Calculated properties

r²SCAN with spin–orbit coupling predicts that V3CoNi2 (P4/mmm) has an orbital magnetic moment of cobalt with spins along c of 0.047 μB and a local orbital moment on Co for spin quantisation along the a axis of 0.037 μB. r2SCAN gives Au-197 Moessbauer spectrometry of Al3Au4Cu (No. 139) an Au Mössbauer ΔE_Q of 0.70 mm/s, a V_zz at the Au nucleus of 5.86 ×10²¹ V/m² and a η_Q(Au) of 0.88. r²SCAN with HSE06 band edges gives Eu on Sr's site in alpha-NaFeO2-type SrHfN2 (R-3m) a (+/0) thermodynamic transition level below the conduction band edge of 0.34 eV. Experimentally, O5V2 (Pmmn) has a smallest direct gap of 2.3 eV (powder, diffuse reflectance). G₀W₀@HSE06 predicts that α-O5V2 (cell and ions relaxed in r2SCAN+rVV10) has a calculated smallest direct band-gap energy E_g,dir of 3.93 eV. r2SCAN gives Ca5Ni2Sr2 (No. 64) a V_zz at the Sr nucleus of -2.05 ×10²¹ V/m², a η_Q(Sr) of 0.20, a modulus of the strontium nuclear quadrupole coupling e²Qq/h of 15.1 MHz, a highest-frequency Sr NQR line of 2.51 MHz, a V_zz at the Ni nucleus of -0.70 ×10²¹ V/m² and a η_Q(Ni) of 0.30. r²SCAN with spin–orbit coupling gives MoFe2ZnN (P4/mmm) an orbital magnetic moment of nitrogen with spins along c of -0.004 μB and a local orbital moment on Fe for spin quantisation along the a axis of 0.059 μB. r2SCAN gives Ag2Cl8RbRe (No. 2) a Curie point T_c of 99 K, a magnetic transition temperature (MFA) of 127 K, a Weiss constant θ of 127 K, a bandwidth of spin-wave excitations of 53 meV, a D_sw of 328 meV Å² and an exchange stiffness constant of 0.87 pJ/m. r²SCAN+rVV10 gives Ge4TeSe3 (R3m) a per-axis rms displacement of Ge atoms from equilibrium at 0 K of 0.049 angstrom, a per-axis rms displacement of Te atoms from equilibrium at 0 K of 0.039 angstrom and a per-axis rms displacement of Se atoms from equilibrium at 0 K of 0.048 angstrom. r²SCAN with spin–orbit coupling gives Co8Ga (I4/mmm) a magnetocrystalline anisotropy energy per unit volume of 0.0078 MJ/m³ and a magnetocrystalline anisotropy energy of 0.0006 meV per magnetic atom. r²SCAN with spin–orbit coupling predicts that MgMnB4 (P6/mmm) has a magnetocrystalline anisotropy energy per unit volume of 0.34 MJ/m³ and a magnetocrystalline anisotropy energy of 0.11 meV per magnetic atom. r²SCAN+rVV10 gives CsHgPo (No. 71) a V_zz at the Hg nucleus of 52.9 ×10²¹ V/m² and a η_Q(Hg) of 0.19. r2SCAN predicts that O6RhSr2Y (No. 225) has a D_sw of 322 meV Å² and an exchange stiffness constant of 1.9 pJ/m.